Formula	Space group	System	Theory	Remark	Result	experimental value
SrErAuTe3	Cmcm	-	DFT-HSE06	4f levels left out	theoretical least direct gap 1.46 eV	-
beta-bismuth(III) fluoride	-	-	DFT-r2SCAN	-	elongation of the equilibrium shape 1.017; flatness of the equilibrium shape 1.12; share of the equilibrium shape on its main form of face 33 %; mean surface energy of the equilibrium shape 0.46 J/m²; formation energy of a 5 nm particle -2.562 eV per atom; sphericity of the equilibrium shape 0.95	-
SnBeSb₂	I4̄2d	-	HSE06+D3	-	theoretical band gap 0.47 eV	-
SnNi₁₆Mg₇O₃₂	I4̄2m	-	r2SCAN+U	-	volume 10.1 Å³/atom	-
Sb₃TeS₆	P2₁/m	-	r2SCAN+rVV10	-	density 4.29 g/cm³; energy above competing phases 102 meV/atom; cohesive energy 3.07 eV/atom; states at Fermi level 0.05 per eV per atom	-
LaNi5In	P63/mmc	-	DFT-r2SCAN	-	formation energy -0.26 eV/atom	-
ilmenite-type zinc metatitanate	R3̄	substitutional S on the Ti site	the study of a defect in HSE06 (with r2SCAN's lattice and size correction)	-	defect's donor level by HSE06, below the conduction-band bottom 2.52 eV; defect's deepest level by HSE06, from the nearer band edge 2.36 eV	-
Sr₂BN₂F	Pnma	-	DFT-r2SCAN	-	volume 16.4 Å³/atom	volume = 16.40 Å³/atom (diffraction)
Zn₄KSb₃O₁₂	R3	-	DFT-r2SCAN	-	density 5.69 g/cm³; energy above competing phases -17 meV/atom; cohesive energy 4.10 eV/atom	-
Nb₅HfC₄ (001)	C2/m	-	DFT-r2SCAN	-	work function 3.24 eV	-
Cr₃ScMg₂S₈ (0001)	R3̄m	-	RPBE	-	adsorption energy of CO by RPBE -0.56 eV; adsorption energy of H2O by RPBE -1.04 eV; adsorption energy of CO less that of H2O by RPBE 0.48 eV	-
Au3TiTe4	P-43m	neutral Au vacancy, Au-rich	r2SCAN+rVV10	-	formation energy 0.66 eV	-
CdSb₄Se₇	C2/m	-	r2SCAN+rVV10	-	theoretical band gap 0.50 eV	-
MgMoN2	P63/mmc	bands: hse06, direction: fastest, kelvin: 300, field: 100, length: 50	ensemble Monte Carlo (on r2SCAN's valleys corrected by HSE06)	with couplings borrowed from higher states	drift velocity of electrons at 100 kV/cm 1.11 10⁷ cm/s; mean energy of electrons at 100 kV/cm 0.068 eV; mean velocity of electrons over their first 50 nm at 100 kV/cm 1.07 10⁷ cm/s; electron mobility along the field by Monte Carlo 280 cm²/(V s)	-
bismuth tungsten oxide (Bi₂WO₆)	Pca2₁	(110) face	r2SCAN+rVV10	-	semilocal electron affinity 3.95 eV; semilocal ionisation energy 6.45 eV	-
SnGe₂O₆	C2/c	-	DFT-r2SCAN	-	formation energy -1.74 eV/atom	-
NdCsTe₂	R3̄m	-	r2SCAN+rVV10	-	volume 41.1 Å³/atom	volume = 40.78 Å³/atom (diffraction)
Mo₄N₃	Imm2	dilute Mg impurity	DFT-r2SCAN	-	heat of solution of Mg -0.33 eV; heat of solution of Mg at saturation 1.75 eV; change of volume by one atom of Mg 0.3 Å³	-
GeMo2O8	P2/c	-	DFT-HSE06	-	volume 11.1 Å³/atom	-
NbScP	Pnma	pH: 7	a Pourbaix diagram (r2SCAN, with tabulated energies of ions and oxides)	-	driving force to decompose in water at pH 7 and 0 V 2.76 eV per atom; share of its atoms other than O and H that dissolve or leave as gas at pH 7 and 0 V 33 %; volume of the solids with oxygen that it turns into at pH 7 and 0 V, over its own 1.4	-
ordered Hg₀.₅Cd₀.₅Te	P4̄m2	temperature: 300	Boltzmann equation in r2SCAN+rVV10	-	mean lattice thermal conductivity at 300 K by the Boltzmann equation in r2SCAN 0.88 W/(m K); lattice thermal conductivity in its worst direction at 300 K by the Boltzmann equation in r2SCAN 0.79 W/(m K); ratio of the best direction's lattice thermal conductivity to the worst's at 300 K by the Boltzmann equation in r2SCAN 1.17; mean width of the phonons, as a share of their frequency, at 300 K by the Boltzmann equation in r2SCAN 5.59 %; share of the lattice thermal conductivity that is tunnelling between modes at 300 K by the Boltzmann equation in r2SCAN 8.30 %	-
PdCoP (111)	P4/nmm	no spin	DFT-r2SCAN	-	surface energy 1.54 J/m2	-
Co₅Sr₆O₁₅	R32	-	DFT-r2SCAN	-	formation energy -2.17 eV/atom	-
B2 LaMg	Pm-3m	-	r2SCAN+rVV10	-	density 4.36 g/cm³; cohesive energy 3.14 eV/atom; states at Fermi level 1.042 per eV per atom	-
BaLi₂P₂	I4/mmm	-	DD-r2SCANH with spin-orbit coupling	-	excess of the least direct gap over the band gap by DD-r2SCANH 0.09 eV	-
MgAg4In	C2/m	-	DFT-r2SCAN	-	mean energy of a set of vacancies 0.57 eV	-
delafossite copper(I) ferrite	-	-	r2SCAN+U	-	density 5.50 g/cm³; energy above competing phases 12 meV/atom	density = 5.41 g/cm³ (delafossite, natural mineral)
IrZr₁₅Si₁₆	C2	dilute Ir impurity	DFT-r2SCAN	with the Ir on Si	heat of solution of the dopant -0.87 eV; heat of solution of the dopant at saturation 0.77 eV; change of volume by one atom of the dopant 6.6 Å³; binding energy of the dopant with a vacancy -0.50 eV	-
orthorhombic perovskite strontium hafnium oxide	Pnma	-	DFT-r2SCAN	-	electronic permittivity by r2SCAN 4.08	-
Ni₃La₇	P6₃mc	-	DFT-r2SCAN	-	bulk modulus 42 GPa	-
Ga₄YLi	P6̄m2	-	DFT-r2SCAN	-	bulk modulus 68 GPa	-
Ta2Pd9Ag	P4/mmm	interstitial C	DFT-r2SCAN	-	binding energy of one added C atom -2.02 eV; volume that one added C atom takes up 9.3 Å³; change of the cell's net moment with one C atom added 0.00 μB	-